Formula, Space group, System, expt., Method, Remark, Result
NiCu, P-6m2, -, -, DFT (PBEsol), doubtful, density of states within about 0.2 eV of the Fermi energy 0.824 states/eV per atom; spin polarisation of the electronic states near the Fermi level -23.41 %
NbAl5, "P6_322, hexagonal", -, -, DFT (PBE), doubtful, density of states within about 0.4 eV of the Fermi energy 0.495 states/eV per atom
In4P2AsSb, P-4m2, "+1.5% biaxial strain in the (001) plane, other dimensions held", -, GFN1-xTB (tight binding), without LO-TO splitting, maximum zone-center phonon frequency (no LO-TO splitting) 317 cm⁻¹
KMgHBr2, "Pmmm, orthorhombic", -, -, DFT (PBEsol), -, formation energy per atom -1.24 eV per atom
K2Hg3Ge2S8, "C2, monoclinic", -, -, DFT (PBEsol), -, CBM effective mass 0.39 m_e
CrNbO4, I-4m2, +1% biaxial strain in the (001) plane, "unstrained CrNbO4 (alloy, P42/mnm): band gap = 2.39 eV (UV-vis diffuse reflectance)", DFT-LDA, -, calculated electronic band gap 0.00 eV
Fe2PtNi5, "Cmmm, orthorhombic", -, -, WC, -, net spin moment 1.17 μB/atom
moschelite (HgI), I4/mmm, "+1.5% uniaxial strain along [100], other dimensions held", -, DFT-LDA, -, CBM effective mass 0.15 m_e